Calculated properties

| Crystal | Space group | System | Functional | Remark | Highest zone-center phonon [cm-1] | measured |
|---|---|---|---|---|---|---|
| CoCr2SnO6 | R3 | - | HSE | without LO-TO splitting | 679 | - |
| CsCl-type ruthenium aluminide | - | [001], [110] shear strain component = +3% | HSEsol | without LO-TO splitting | 348 | - |
| In3Al2N2P3 | R3m | - | PET-OMAD-S (machine-learned potential) | without LO-TO splitting | 690 | - |
| A15 Ta3Au | Pm-3n | -0.5% biaxial strain in the (001) plane | HSE | without LO-TO splitting | 254 | - |
| BaVPO6 | P312 | at the lattice parameters of BaVAsO6 | r2SCAN+D3(BJ) | without LO-TO splitting | 762 | - |
| ordered Cd0.6Hg0.4Te | R3m | - | GGA-PBEsol | without LO-TO splitting | 154 | - |
| Rb3Al2GaBi3H3 | R3 | - | r²SCAN | without LO-TO splitting | 1614 | - |
| ordered Si0.5Ge0.5 | Iba2 | - | GGA-PBEsol | without LO-TO splitting | 423 | Si0.5Ge0.5 (diamond-type random alloy, Fd-3m): highest zone-centre phonon 490 cm⁻¹ (film, 300 K, Raman scattering) |
| Nb4N2SnS | P-6m2 | - | GGA-PBEsol | without LO-TO splitting | 529 | - |
| Sn3SSe5 | R3 | [1-100], [11-20] shear strain component = +1.2% | MACE-MPA-0+D3(BJ) (machine-learned potential) | without LO-TO splitting | 270 | - |
| CsLaSSe | R3m | - | r²SCAN | without LO-TO splitting | 217 | - |
| MgLaPd2Al | I-4m2 | - | HSEsol | without LO-TO splitting | 309 | - |
| Zr2Mo2C3Si | Imm2 | - | GGA-PBEsol | without LO-TO splitting | 608 | - |
| Sr2CdO3 | I4/mmm | - | MACE-MPA-0 (machine-learned potential) | without LO-TO splitting | 437 | - |
| Nb2Ru3Al | Cmmm | - | SevenNet-l3i5 (machine-learned potential) | doubtful: it relaxed to a cell whose proportions differ from the given one's by over 8%; without LO-TO splitting | 285 | - |
| HfWTi2C4 | Pmmm | - | PET-OMat-S (machine-learned potential) | without LO-TO splitting | 709 | - |